SrTiO3 (P63/mmc) / GGA-PBEsol / m$_{h}$* (harmonic average over directions) 1.473 m_0
MgH$_{4}$ZnO$_{4}$ (P2/m) / PBE+D3(BJ) (remark: doubtful) / shortest H nearest-neighbour distance 0.973 Å / distance from H to its farthest first-shell neighbor 0.973 Å
CuSrP (P6$_{3}$/mmc) / r²SCAN / formation energy -0.96 eV per atom
V$_{4}$TaHf (R$\bar{3}$m) / AM05 (remark: doubtful) / density of states within about 0.4 eV of the Fermi energy 1.472 states/eV per atom
ScIn3O6 (R32), R32 order with 50% unlike pairs / GGA-PBE / relative energy E$_{rel}$ (reference: R3 ordering) 1.203 meV/atom
CuBiO2 (Immm), -2.25% biaxial strain in the (010) plane / vdW-DF-C09 (remark: doubtful) / m$_{h}$* (harmonic average over directions) 1.356 m_0
wurtzite InSb (P63mc), -1.5% biaxial strain in the (0001) plane, other dimensions held / PET-OMAD-S+D3(BJ) (machine-learned potential) (remark: without LO-TO splitting) / highest optical phonon frequency at Γ 190 cm⁻¹ [experimental value: unstrained InSb (F-43m): highest zone-centre phonon 179.5 cm⁻¹ (300 K, THz-TDS and far-FTIR reflectivity)]
Zn2SnGeN4 (Pc), -1% uniaxial strain along [100] / GGA-PBEsol / cell volume per atom 12.3 Å³ per atom
ZnCdMg$_{2}$O$_{4}$ (C2/m), +2% biaxial strain in (100), no Poisson relaxation / HSE06+D3(BJ)-ATM (remark: doubtful: it includes the strain energy of another functional's geometry) / strain energy 20.70 meV/atom
WZ gallium(III) arsenide / HSE06@PBE / calculated minimum direct band gap 1.213 eV [experimental value: GaAs (zincblende, F-43m): band gap 1.4 eV]
CrFeCl4 (Cm), on the lattice of CrFeBr4 / rev-vdW-DF2 / average nearest-neighbor distance 2.464 Å / Cl-site bond distance averaged over the first neighbor shell 2.487 Å
α-Pd$_{3}$Nb, -2.4% biaxial strain parallel to (100) / PET-OMat-S (machine-learned potential) / strain energy 13.42 meV/atom / avg. in-plane stress (+ = tension) -5.993 GPa
theta-aluminium oxide (C2/m), +1.6% biaxial strain parallel to (001) / GGA-PBE / electron effective mass m* 0.36 m_0
Ge$_{2}$Ga$_{2}$Te$_{5}$ (P$\bar{3}$m1) / rVV10 / calculated electronic band gap 0.00 eV
Pb10S9Se (C2/m) / GGA-PBEsol / cell volume per atom 26.0 Å³ per atom
InGaAl2Sb4 (P3m1) / PET-MAD-S 1.6 (machine-learned potential) / formation energy -0.23 eV per atom
H$_{2}$NbSbO$_{6}$ (R$\bar{3}$) / SevenNet-0 (machine-learned potential) / lowest zone-center optical phonon frequency (negative if imaginary) -1576 cm⁻¹
H$_{12}$CuPbN$_{2}$O$_{6}$ (P$\bar{1}$) / HSE / magnetic moment 0.05 μB per atom
Fe$_{4}$ZnCaO$_{8}$ (R3m) / LDA / magnetic moment 0.57 μB per atom
VBiMg$_{2}$O$_{6}$ (Cmcm) / PBE+U / cell volume per atom 13.9 Å³ per atom
YSc2InN4 (Pmm2), +1% biaxial strain in the (001) plane / r²SCAN / electron effective mass m* 0.32 m_0
EuCu5InAl6 (Imm2) / PBE+U / largest local spin magnetic moment μ$_{spin}$ 6.690 Bohr magnetons
FeMn$_{2}$Te$_{3}$ (R32), -0.75% biaxial strain parallel to (0001) / r²SCAN / magnetic moment 1.82 μB per atom
WGeSi (I4mm), at a pressure of 6 GPa / GGA-PBEsol / density of states within about 0.2 eV of the Fermi energy 0.144 states/eV per atom / average band velocity magnitude at E$_{F}$ 5.188 10⁵ m/s
TiHfSe$_{4}$ (Cmmm) / PET-MAD-S 1.6 (machine-learned potential) / formation energy -1.27 eV per atom
GeSb2SeTe3, sheet / GGA-PBEsol (remark: doubtful) / electron affinity χ 5.04 eV
Rb$_{2}$SeCl$_{3}$I$_{3}$ (R3m) / GGA-PBEsol / calculated minimum direct band gap 1.483 eV
Al$_{9}$Pt$_{2}$Ca (P6/mmm), +2% biaxial strain parallel to (0001) / GGA-PBE / cell volume per atom 19.3 Å³ per atom
germanium monoselenide (GeSe), atomically thin sheet, biaxial strain ε$_{∥}$ = +1.5% / GGA-PBE / lowest zone-center optical phonon frequency (negative if imaginary) 73.72 cm⁻¹
Si$_{6}$Ge$_{5}$Sn (P3m1), -1% uniaxial deformation along [0001] / GGA-PBEsol / unit cell dimension a 3.979 Å / unit cell dimension c 19.36 Å / calculated density 4.069 g/cc / average nearest-neighbor distance 2.405 Å / shortest Ge nearest-neighbour distance 2.391 Å / distance from Ge to its farthest first-shell neighbor 2.535 Å
Mo$_{2}$La$_{3}$N$_{3}$O$_{4}$ (I$\bar{4}$m2) / r²SCAN / cell volume per atom 13.6 Å³ per atom
Ti3Cu2Ru (Pmmn) / MACE-MPA-0 (machine-learned potential) / formation energy -0.20 eV per atom